Computed values

Q: What does r2SCANh give for the cobalt niobium oxide Co4Nb2O9 (P-3c1, #165)?
A: The lattice constant a is 5.152 Å and the lattice constant c is 14.055 Å.
Experimentally, Co4Nb2O9 (P-3c1) has a = 5.169, c = 14.127 Å (powder, 295 K, X-ray diffraction).

Task: estimate the PET-OMat, Reuss's bound at 300 K, on a structure that the potential relaxed and DFT didn't result for cubic Laves phase LaAl2 (Fd-3m).
Answer: bulk modulus 60 GPa
Experiment gives it a bulk modulus of 69 GPa.

Q: What does r2SCANh give for BaSnS2 (P21/c)?
A: The volume is 29.6 Å³/atom.
In experiments on it, the volume is 28.57 Å³/atom (diffraction).

Q: What does evGW0 give for CdI2-type germanium(II) iodide (on the r2SCAN+rVV10 structure)?
A: The calculated least direct gap is 3.01 eV.
In experiments on GeI2 (P-3m1), the band gap is 2.59 eV (optical measurement).